DFT results

compound  symmetry  experimental value  theory  cell volume per atom [Å^3/atom]
trigonal Cd$_6$S$_3$TeSe$_2$  P31m  -  vdW-DF-cx  28.1
cubic Cs$_3$TeF  Pm$\bar{3}$m  -  SevenNet-0+D3(BJ) (machine-learned potential)  39.3
B3 AlP  -  -  SCAN  20.5
monoclinic MgZn$_3$Sn$_2$Si$_2$N$_8$  C2  -  PET-MAD-S 1.6 (machine-learned potential)  11.9
tetragonal AlSc$_2$N$_3$  I4/mmm  -  MACE-MPA-0 (machine-learned potential)  10.7
InBiGaAlSb4  I-4  -  PBEsol  33.5
orthorhombic VTaSe$_4$  Cmmm  -  PET-OMat-S (machine-learned potential)  22.7
chalcopyrite CuInSe$_2$  -  volume = 24.26 Å³/atom (diffraction)  PET-OMAD-S (machine-learned potential)  24.1
trigonal GaAlNAs  P3m1  -  PBEsol  16.5
orthorhombic PtPdGe$_2$  Pmn2$_1$  -  PBE  16.7
tetragonal Ga$_4$SbAs$_2$P  P$\bar{4}$2m  -  PET-OMat-S (machine-learned potential)  24.6
monoclinic Ti$_3$Sn$_2$Sb$_2$  C2/m  -  PBE  23.3